At the r2SCAN meta-GGA level, monoclinic Sr2CoTeO6 in P21/c, no. 14 shows a mean atomic volume of 13 Å³ per atom.

According to HSE06+D3, chalcopyrite CdSiSb2 has a net spin moment of 0.0 Bohr magnetons per atom.

According to r2SCAN meta-GGA, Sc4GeSe3 in I4/mmm has a shear modulus of 56 GPa and an elastic modulus of 138 GPa.

According to r2SCANh, monoclinic Zn8O2(AsO3)(BO3)2(OH)3 in C2, no. 5 has a heat of formation of -1.6 eV per atom.

According to r2SCAN+U with independent particles and HSE06's gap, where absorption reaches 1 per μm, spinel CoFe2O4 in Fd-3m, no. 227 (gap: HSE06, wavelength: 589, thickness: 500) (remark: by direct transitions alone, 1.10 eV above the indirect gap) has a photon energy at which the absorption coefficient reaches 1 μm⁻¹ of 2.80 eV.

At the r2SCAN+rVV10 level, triclinic AgVP2Te6 in P1, no. 1 shows a calculated density of 5.58 g cm⁻³, an energy relative to competing phases of 99 meV atom⁻¹ and an E_coh of 3.12 eV per atom.

At the r2SCAN+rVV10 level, CaMnC in P4/nmm shows a max. atomic moment of 1.86 Bohr magnetons, a μ_0M_s of 0.00 T, an unsigned degree of spin polarisation at EF of 0.00 % and an energy gain of the FM state over the most stable alternative spin configuration of -14 meV per magnetic atom.

According to r2SCAN meta-GGA, tetragonal Mg36Ir17Ag in P4/mmm, no. 123 has a bulk modulus B of 82 GPa.

According to r2SCAN meta-GGA, F_i in orthorhombic ZrTiN in Pmmn, no. 59 has an E_bind (single F interstitial) of 3.87 eV, a V(host + one F atom) − V(host) of 3.6 Å^3 and a change in total magnetic moment of the cell on adding one F atom of 0.00 Bohr magnetons.

In experiments on Sb2Te2Se (R-3m), the band gap is 0.34 eV (296 K, optical transmission). At the HSE06 hybrid DFT level, tetradymite-type Sb2Te2Se in R-3m shows a calculated energy band gap of 0.2 eV.

According to r2SCAN meta-GGA, orthorhombic Sr2PdZn in Amm2, no. 38 has a heat of formation of -0.5 eV per atom.

At the HSE06 hybrid DFT level, MnGeO3 ilmenite shows a heat of formation of -1.8 eV per atom.

According to B3LYP, tetragonal CaZn16Be15Se32 in I-4, no. 82 has a net spin moment of 0.0 Bohr magnetons per atom.

When YVO4 (I41/amd) is measured, the optical gap is 4.0 eV (approximate absorption edge). At the an optimally tuned hybrid with spin-orbit coupling level, orthorhombic YVO4 in Cmcm, no. 63 shows a calculated energy band gap of 5.7 eV.

At the r2SCAN meta-GGA level, cubic ZrW2O8 in P213, no. 198 shows a high-frequency dielectric constant ε∞ (r2SCAN) of 3.38.

At the r2SCAN meta-GGA level, orthorhombic La2AgN in Cmcm, no. 63 shows a heat of formation of -0.9 eV per atom.